## GeSi7 (space group Amm2, #38), under 6 GPa
GFN1-xTB (tight binding) results
cell volume per atom: 21 A^3/atom

## Pb2FeTa6O18 (space group Cm, #8)
PBE+U results
cell volume per atom: 14 A^3/atom

## LuSc2AlN4 (space group I4/mmm), at 6 GPa
PBEsol results
cell volume per atom: 11 A^3/atom

## PbAl2S4 (space group Cccm, #66), -2% equibiaxial strain in (001)
PET-OMat-S (machine-learned potential) results
cell volume per atom: 23 A^3/atom

## HgZnS2 (space group Cm, #8), +0.8% equibiaxial strain in (001)
Stillinger-Weber (force field) results
cell volume per atom: 22 A^3/atom

## Ba2PbSn3O9 (space group P4/mmm, #123)
PET-MAD-S 1.6 (machine-learned potential) results
cell volume per atom: 14 A^3/atom

## Nb3Mo3Co7 (space group R3m), -1% uniaxial strain along [0001]
MACE-MPA-0 (machine-learned potential) results
cell volume per atom: 13 A^3/atom

## SiGe (space group R3m, #160), +1% equibiaxial strain in (11-20)
Tersoff (force field) results
cell volume per atom: 22 A^3/atom

## NaCrO2 (space group C2/m, #12), +1.5% equibiaxial strain in (001)
PBEsol results
cell volume per atom: 10 A^3/atom

## MnRu2Al (space group I4/mmm, #139), -3% equibiaxial strain in (001)
PBEsol results
cell volume per atom: 12 A^3/atom

## K6PAs (space group P-6m2, #187)
PET-OMat-S (machine-learned potential) results
cell volume per atom: 37 A^3/atom

## ZrMoN2 (space group P-6m2, #187), -0.75% equibiaxial strain in (0001)
PBE results
cell volume per atom: 11 A^3/atom

## spinel LiTi2O4 (space group Fd-3m), +1.5% biaxial strain in the (001) plane
RPBE results
cell volume per atom: 11 A^3/atom
observed: unstrained LiTi2O4 (Fd-3m): volume 10.55 Å³/atom (diffraction)

## α-CsSnI3 (space group Pm-3m)
PBEsol results
cell volume per atom: 47 A^3/atom
observed: CsSnI3 (Pnma): volume 43.59 Å³/atom (300 K, diffraction)

## W2Ta3 (space group Fmmm, #69), -2% uniaxial strain parallel to [100]
EAM (force field) results
cell volume per atom: 17 A^3/atom

## Ti4VC5 (space group R-3m, #166)
PET-OMat-S (machine-learned potential) results
cell volume per atom: 10 A^3/atom